DFT results

r²SCAN gives Cd₃Zn₂Se₃Te₂ in No. 8 (uniaxially strained by -1.5% along [100]) (remark: doubtful) a m_h* (harmonic average over directions) of 0.440 mₑ. rVV10 gives C₅H₁₀N₁₀O₂ in No. 2 a theoretical lowest direct bandgap of 3.062 eV. HSE predicts that NpPt in No. 63 (biaxially strained by +1% in the (001) plane) has an atomic volume of 23.7 Å³/atom. GGA-PBEsol predicts that IrPtNiSi3 in Pmm2 has a theoretical E_g of 0.00 eV. r²SCAN predicts that Fe3B in I-42m has a net magnetic moment μ of 1.68 μB per atom. LDA gives Ni2AgSn6 in C2/m (remark: doubtful: it includes the strain energy of another functional's geometry) a formation energy from the elements of -0.01 eV/atom. r²SCAN predicts that IrGa in No. 62 has an atomic volume of 14.8 Å³/atom. When IrGa (Pm-3m) is measured, the volume is 13.55 Å³/atom (diffraction). HSE gives K2LiGaF6 in Fm-3m (at 7.5 GPa) a theoretical lowest direct bandgap of 9.483 eV. GGA-PBEsol predicts that CsRbNa₂SeS in No. 25 (remark: doubtful: it relaxed to a cell whose proportions differ from the given one's by over 8%) has an atomic volume of 30.0 Å³/atom. r2SCAN+rVV10 gives SiH4 in I-43m (-2.4% biaxial strain in the (111) plane, other dimensions held) (remark: doubtful) a m_h* (harmonic average over directions) of 1.189 mₑ. B1WC gives Zr₃Pt₄Sb₂As₂ in No. 121 a theoretical lowest direct bandgap of 1.611 eV. BEEF-vdW predicts that Li2Ba2AsBi in Amm2 has a conduction-band effective mass of 0.35 mₑ. HSE predicts that K₂Cd₂STeSe in No. 8 (biaxially strained by -1.5% in the (001) plane) has an atomic volume of 31.7 Å³/atom. PET-OMat-S (machine-learned potential) predicts that CaLaMn₄Ge₄ in No. 123 has an atomic volume of 17.8 Å³/atom. PET-MAD-S 1.6 (machine-learned potential) gives Zn2BeCd3Se6 in P3m1 an atomic volume of 24.7 Å³/atom. r²SCAN gives Sr3SiO in Pnma (+0.75% shear strain between [100] and [010]) a nearest-neighbor distance averaged over all atoms of 2.686 angstrom, a minimum first-shell distance around Si of 3.186 angstrom and a maximum first-shell Si–neighbour separation r_max of 3.560 angstrom. GGA-PBEsol predicts that Ba₂AgSbO₆ in No. 87 has an elastic stiffness c33 of 120.8 GPa, an elastic stiffness c44 of 21.52 GPa, an isotropic Poisson ratio (VRH) of 0.344, a speed of sound (longitudinal, polycrystalline) of 4.842 km/s, an aggregate shear-wave velocity V_S of 2.360 km/s and a Debye temperature Θ_D from the average sound velocity of 324.5 K. r²SCAN gives PtAu₅ in No. 189 (uniaxially strained by -3% along [11̄00]) an average lateral strain of 1.137 %. BEEF-vdW predicts that Fe₈Ag in No. 139 (NM calculation) has a D(E) averaged from about 0.2 eV below to about 0.2 eV above E_F of 1.535 states/eV per atom. r²SCAN gives Ca₃MgZn₂N₂Bi₂ in No. 6 a crystallographic density D_x of 5.563 g/cm3, a nearest-neighbor distance averaged over all atoms of 2.248 angstrom, a unit-cell parameter a of 6.979 angstrom, a lattice constant b of 3.973 angstrom, a c of 8.146 angstrom and a conventional unit cell angle β of 107.6 deg. r²SCAN predicts that InCuTiCl₆ in No. 149 has a theoretical E_g of 0.32 eV. r²SCAN predicts that Al₄Bi₃Sb in No. 107 (remark: doubtful: it relaxed to a cell whose proportions differ from the given one's by over 8%) has a formation energy from the elements of 0.02 eV/atom. LDA predicts that nevskite (BiSe) (under +1.5% shear between [112̄0] and [0001]) has an E_strained − E_unstrained of 0.685 meV/atom and a shearing stress of 0.520 GPa. r²SCAN predicts that YLiO₂ in No. 194 has a m_h* (harmonic average over directions) of 1.393 mₑ.